DFT results

Crystal & Space group & System & Method & Remark & Result & experiment \\
\hline
Ga$_2$LaSi$_2$ & P$\bar{3}$m1 & at the lattice parameters of LaAl$_2$Si$_2$ & BEEF-vdW & - & bulk modulus 72 GPa & - \\
inverse perovskite InSc$_3$N & - & under uniaxial strain of +1.5% in the [001] direction & mBEEF & - & volume 18.1 Å³/atom & unstrained InSc3N (Pm-3m): volume = 17.60 Å³/atom (diffraction) \\
SnNiErLi & F$\bar{4}$3m & - & PET-OMat-S (machine-learned potential) & without LO-TO splitting & highest zone-center phonon frequency 364 cm-1 & - \\
Xe & P63/mmc & at 4 GPa & GLLB-SC & - & calculated band gap 9.81 eV & Xe (solid): band gap = 9.3 eV (solid, at zero pressure) \\
Au$_3$Ag$_5$ & Amm2 & - & EAM (force field) & - & volume 16.9 Å³/atom & - \\
MnFe2PdPt2 & P4mm & - & MACE-MPA-0 (machine-learned potential) & not the ground state & elastic constant C44 103.9 GPa; Poisson's ratio (Hill average) 0.323; longitudinal speed of sound in a polycrystal 4.649 km/s; transverse speed of sound in a polycrystal 2.376 km/s; elastic Debye temperature 326.2 K & - \\
Bi$_2$Ag$_2$CaLi$_2$ & R$\bar{3}$m & - & HSE06 & - & calculated band gap 0.00 eV & - \\
Bi$_2$O$_2$ClBr & - & two-dimensional crystal & HSE06 & - & calculated band gap 3.47 eV & - \\
PtSbS & P2$_1$3 & - & LAK & - & formation energy -0.49 eV/atom & - \\
SrZnIn & C2/m & - & PET-OMAD-S (machine-learned potential) & - & lowest optical phonon at the zone centre (negative if imaginary) 57.64 cm⁻¹ & - \\
Sr$_4$SiGeO$_8$ & Cmmm & - & MS0 & doubtful & hole mass (harmonic mean over directions) 1.470 m_e & - \\
FeLa$_2$BaS$_5$ & I4/mcm & spin polarization neglected & r²SCAN & - & volume 23.4 Å³/atom & - \\
Ti$_2$ZrBa$_3$O$_9$ & Amm2 & (001)-plane biaxial strain: +1%, cell clamped out of plane & GW (G₀W₀@r2SCAN) & - & calculated smallest direct gap 3.775 eV & - \\
AgFe$_8$ & I4/mmm & (001) plane strained biaxially by -1.2% & PBEsol & - & volume 11.7 Å³/atom & - \\
ordered PtGe$_{0.5}$Sn$_{0.5}$ & Amm2 & - & r²SCAN & - & volume 18.8 Å³/atom & - \\
BaSrGa2H10 & Imm2 & - & PBEsol & - & formation energy -0.22 eV/atom & - \\
CuNiIr$_4$ & P3m1 & - & LDA & - & volume 13.0 Å³/atom & - \\
TiYNO$_2$ & I2$_1$2$_1$2$_1$ & - & PBEsol & - & formation energy -2.82 eV/atom & - \\
In$_8$Cu$_2$AuNi & I4/mmm & - & PET-OMat-S (machine-learned potential) & without LO-TO splitting & highest zone-center phonon frequency 172 cm-1 & - \\
Ni$_3$PtFe$_4$ & C2/m & - & v2-sregTM & - & net magnetic moment 1.64 μB/atom & - \\
K3AlF6 & I4/mmm & - & PBEsol & - & formation energy -3.11 eV/atom & K3AlF6 (I41/a): formation enthalpy = -3326.3 kJ/mol (298 K) \\
RuCoCaGe$_2$ & I$\bar{4}$m2 & under uniaxial strain of +0.8% in the [001] direction & PBEsol & - & density of states within about 0.2 eV of the Fermi level 0.608 states/eV per atom; energy relative to the unstrained cell 0.349 meV/atom; uniaxial stress, positive in tension 0.927 GPa & - \\
TlZn2I5 & C2 & on the lattice of CsZn2I5 & HSE06 & - & mean electron effective mass 0.85 m_e & - \\
VNbSSe$_3$ & P3m1 & - & LDA (VWN) & - & net magnetic moment 0.00 μB/atom & - \\